Computed values

When rhombohedral ScAl(BO3)2 (R-3, #148) is calculated with r2SCAN shifted to the HSE06 gap, the ordinary refractive index at 589 nm is 1.81 and the n (E ∥ c, λ = 589 nm) is 1.75.
We ran r2SCAN+U shifted to the HSE06 gap on monoclinic Sr3CoSb2O9 (C2/m, #12) and found that its index of refraction at 589 nm for light polarized 4° from the c-axis is 2.01, its index of refraction at 589 nm approximately perpendicular to the bc-plane is 2.02 and its index of refraction for b-polarized light (589 nm) is 2.03.
We ran r2SCAN+U+rVV10 shifted to the HSE06 gap on tetragonal TlAgMnI4 (I-4, #82) and found that its ordinary refractive index at 589 nm is 2.32 and its n (E ∥ c, λ = 589 nm) is 2.16.
When CsKLi2Te2 (P4mm) is calculated with r2SCAN+rVV10 shifted to the HSE06 gap, the ordinary refractive index at 589 nm is 2.24 and the n (E ∥ c, λ = 589 nm) is 2.25.
When trigonal RbCdScCl6 (P-31c, #163) is calculated with r2SCAN+rVV10 shifted to the HSE06 gap, the ordinary refractive index at 589 nm is 1.73 and the n (E ∥ c, λ = 589 nm) is 1.71.
We ran r2SCAN shifted to the HSE06 gap on triclinic La5GdN6 (P1, #1) and found that its index of refraction at 589 nm for light polarized 57° from the c-axis is 3.23, its index of refraction at 589 nm for light polarized 36° from the c-axis is 3.56 and its RI at 589 nm (vibration direction 27° from a) is 3.54.
We ran r2SCAN+rVV10 shifted to the HSE06 gap on CsCeS3 (C2/m) and found that its RI at 589 nm (vibration direction 55° from a) is 1.71, its index of refraction at 589 nm for light polarized 21° from the c-axis is 2.45 and its index of refraction for b-polarized light (589 nm) is 2.65.
When TiO2-II (Pbcn) is calculated with r2SCAN shifted to the HSE06 gap, the a-axis refractive index at 589 nm is 2.60, the index of refraction for b-polarized light (589 nm) is 2.39 and the n (E ∥ c, λ = 589 nm) is 2.54. Measurements on TiO2 (P42/mnm) find a refractive index of 2.56 (at 671 nm, in the basal plane). Measurements on TiO2 (rutile, P42/mnm) find a refractive index of 2.71 (at 1529.6 nm, along c).
When rhombohedral Cs2Ti(IO3)6 (R-3, #148) is calculated with r2SCAN shifted to the HSE06 gap, the ordinary refractive index at 589 nm is 2.03 and the n (E ∥ c, λ = 589 nm) is 2.09.
When Ba3Pb2(BO3)3Br (C2221) is calculated with r2SCAN shifted to the HSE06 gap, the a-axis refractive index at 589 nm is 1.97, the index of refraction for b-polarized light (589 nm) is 1.97 and the n (E ∥ c, λ = 589 nm) is 1.98.
When triclinic Li4Bi2O5 (P-1, #2) is calculated with r2SCAN shifted to the HSE06 gap, the RI at 589 nm (vibration direction 16° from a) is 2.14, the index of refraction at 589 nm for light polarized 29° from the c-axis is 2.18 and the refractive index at 589 nm in a direction 9° from the b axis is 2.27.
We ran r2SCAN+rVV10 shifted to the HSE06 gap on trigonal CsNaAsCl6 (P312, #149) and found that its ordinary refractive index at 589 nm is 1.97 and its n (E ∥ c, λ = 589 nm) is 1.87.
When tetragonal Sr2CuO2(CO3) (I4/m, #87) is calculated with r2SCAN shifted to the HSE06 gap, the ordinary refractive index at 589 nm is 2.17 and the n (E ∥ c, λ = 589 nm) is 1.78.
When Y2MgNiO6 (R-3) is calculated with r2SCAN+U shifted to the HSE06 gap, the ordinary refractive index at 589 nm is 2.47 and the n (E ∥ c, λ = 589 nm) is 2.44.
We ran r2SCAN+rVV10 shifted to the HSE06 gap on tetragonal In2TeS4 (I4/m, #87) and found that its ordinary refractive index at 589 nm is 3.20 and its n (E ∥ c, λ = 589 nm) is 2.58.
We ran r2SCAN shifted to the HSE06 gap on LiBC4O8 (Pnma) and found that its a-axis refractive index at 589 nm is 1.67, its index of refraction for b-polarized light (589 nm) is 1.50 and its n (E ∥ c, λ = 589 nm) is 1.60.
We ran r2SCAN shifted to the HSE06 gap on orthorhombic KYTiO4 (Pbcm, #57) and found that its a-axis refractive index at 589 nm is 2.05, its index of refraction for b-polarized light (589 nm) is 2.00 and its n (E ∥ c, λ = 589 nm) is 1.97.
We ran r2SCAN+rVV10 shifted to the HSE06 gap on rhombohedral Li2TcI6 (R-3, #148) and found that its ordinary refractive index at 589 nm is 3.55 and its n (E ∥ c, λ = 589 nm) is 3.47.
When orthorhombic YNbCo2Sb2 (Pmn2_1, #31) is calculated with r2SCAN shifted to the HSE06 gap, the a-axis refractive index at 589 nm is 5.63, the index of refraction for b-polarized light (589 nm) is 5.79 and the n (E ∥ c, λ = 589 nm) is 5.98.
When trigonal W2MoSe4S2 (P3m1, #156) is calculated with r2SCAN+rVV10 shifted to the HSE06 gap, the ordinary refractive index at 589 nm is 4.66 and the n (E ∥ c, λ = 589 nm) is 3.16.
When monoclinic C8H24Cl2N2Si4 (P2_1/c, #14) is calculated with r2SCAN+rVV10 shifted to the HSE06 gap, the RI at 589 nm (vibration direction 51° from a) is 1.59, the index of refraction for b-polarized light (589 nm) is 1.60 and the index of refraction at 589 nm for light polarized 28° from the c-axis is 1.62.
When Rb2VBrCl6 (C2) is calculated with r2SCAN+rVV10 shifted to the HSE06 gap, the RI at 589 nm (vibration direction 12° from a) is 1.79, the index of refraction for b-polarized light (589 nm) is 1.84 and the index of refraction at 589 nm for light polarized 10° from the c-axis is 2.45.
We ran r2SCAN shifted to the HSE06 gap on rhombohedral Sm4Ge3S12 (R3c, #161) and found that its ordinary refractive index at 589 nm is 2.70 and its n (E ∥ c, λ = 589 nm) is 2.72.
When K2RuBr6 (C2/m) is calculated with r2SCAN+rVV10 shifted to the HSE06 gap, the index of refraction for b-polarized light (589 nm) is 2.33, the index of refraction at 589 nm for light polarized 50° from the c-axis is 2.38 and the RI at 589 nm (vibration direction 37° from a) is 2.68.